{"compound": "CdO (cadmium oxide)", "space_group": "Fm-3m", "system": "-1.5% (110) biaxial strain", "method": "r2SCAN", "strain energy E_s [meV atom⁻¹]": 3.981, "direction-averaged in-plane stress σ_ip (positive for tension) [GPa]": -3.287}
{"compound": "K2MgGeSe4", "space_group": "I-42m", "system": "+1.2% biaxial strain in the (110) plane", "method": "r2SCAN", "static ε_r": 8.1}
{"compound": "ordered TiPtCuIn0.5Al0.5", "space_group": "P-4m2", "method": "HSE06", "DOS within ~0.2 eV of E_F [states/eV per atom]": 0.232}
{"compound": "Cu2SiSe2Te", "space_group": "Imm2", "method": "r2SCAN", "min. optical phonon freq. at Γ (imag. as negative) [1/cm]": 55.30, "orientation-averaged phonon thermal conductivity at room temperature [W/(m·K)]": 6.169, "mean phonon thermal conductivity κ_ph at room temperature, excluding phonon-isotope scattering [W/(m·K)]": 6.273}
{"compound": "ordered AgBTe0.5SSe0.5", "space_group": "C2", "method": "LDA+SOC", "remark": "doubtful: it includes the strain energy of another functional's geometry", "ΔH_f [eV/atom]": -0.11}
{"compound": "Ta2W3Ge", "space_group": "R-3m", "method": "PBEsol", "atomic volume [Å³ per atom]": 16.5}
{"compound": "D03 Fe3Ga", "space_group": "Fm-3m", "system": "at 4 GPa", "method": "PBEsol", "remark": "without LO-TO splitting", "highest optical phonon frequency at Γ [1/cm]": 295}
{"compound": "MgRh2In", "space_group": "Fm-3m", "method": "MACE-MPA-0 (machine-learned potential)", "min. optical phonon freq. at Γ (imag. as negative) [1/cm]": 146.7}
{"compound": "Ca2SnO4 (calcium orthostannate)", "space_group": "Pbam", "system": "P = 12 GPa", "method": "rigid-ion Morse (force field)", "atomic volume [Å³ per atom]": 12.2, "experimental value": "Ca2SnO4 (Pbam) at ambient pressure: volume 13.02 Å³/atom (diffraction)"}
{"compound": "ordered Si0.5Ge0.125Sn0.375", "space_group": "Cm", "method": "PBEsol", "atomic volume [Å³ per atom]": 25.3}
{"compound": "ordered In0.2Al0.8N", "space_group": "R3m", "method": "PBEsol", "harmonic average of the effective mass of holes over crystal directions [m_0]": 0.707, "G_VRH [GPa]": 95.84, "Hill Young's modulus E_H [GPa]": 244.8, "c11 [GPa]": 337.8, "c12 [GPa]": 111.4}
{"compound": "tetragonal platinum(II) sulfide", "system": "uniaxial strain ε = +2% along [100]", "method": "r2SCAN", "strain energy E_s [meV atom⁻¹]": 3.793, "σ (uniaxial, tension positive) [GPa]": 3.262}
{"compound": "Hf2Cr3Mn", "space_group": "R-3m", "method": "r2SCAN", "unit cell dimension a [Å]": 4.962, "unit cell dimension c [Å]": 12.15, "mass density [g/cc]": 10.92, "average nearest-neighbor distance [Å]": 2.622}
{"compound": "K2SrCd2S4", "space_group": "C2/m", "method": "SCAN0", "calculated smallest direct gap [eV]": 3.592}
{"compound": "LiAgGa2S4", "space_group": "I-42m", "method": "PBE0", "calculated smallest direct gap [eV]": 3.300}
{"compound": "Co2Si (dicobalt silicide)", "space_group": "P6_3/mmc", "method": "PBEsol", "mass density [g/cc]": 7.833, "average nearest-neighbor distance [Å]": 2.285, "unit cell dimension a [Å]": 3.847, "unit cell dimension c [Å]": 4.830, "mean bond length between the Co site and its 8 nearest neighbours [Å]": 2.442, "experimental value": "Co2Si (C37, Pnma): density 7.28 g/cm³"}
{"compound": "CrC4", "space_group": "P4/mnc", "method": "optB88-vdW", "net spin moment [μB per atom]": 0.47}
{"compound": "ordered W0.75Mo0.25S0.75Se1.25", "space_group": "P3m1", "system": "+2% (0001) biaxial strain", "method": "HSE06+D3(BJ)", "calculated band gap [eV]": 0.67}
{"compound": "InGa4AlSb6", "space_group": "P3m1", "method": "PET-OMAD-S (machine-learned potential)", "atomic volume [Å³ per atom]": 29.6}
{"compound": "SrCoO2", "space_group": "P3_121", "method": "PBEsol", "ΔH_f [eV/atom]": -1.73}
{"compound": "ordered Ge0.625Si0.375", "space_group": "Cm", "method": "r2SCAN", "ΔH_f [eV/atom]": 0.01}
{"compound": "Ru3AlNi2", "space_group": "P3m1", "method": "PET-OMat-S (machine-learned potential)", "atomic volume [Å³ per atom]": 12.9}
{"compound": "NaHSe", "space_group": "R3m", "method": "PBEsol", "atomic volume [Å³ per atom]": 18.9}
{"compound": "half-Heusler HfIrAs", "space_group": "F-43m", "method": "r2SCAN0", "calculated band gap [eV]": 1.13}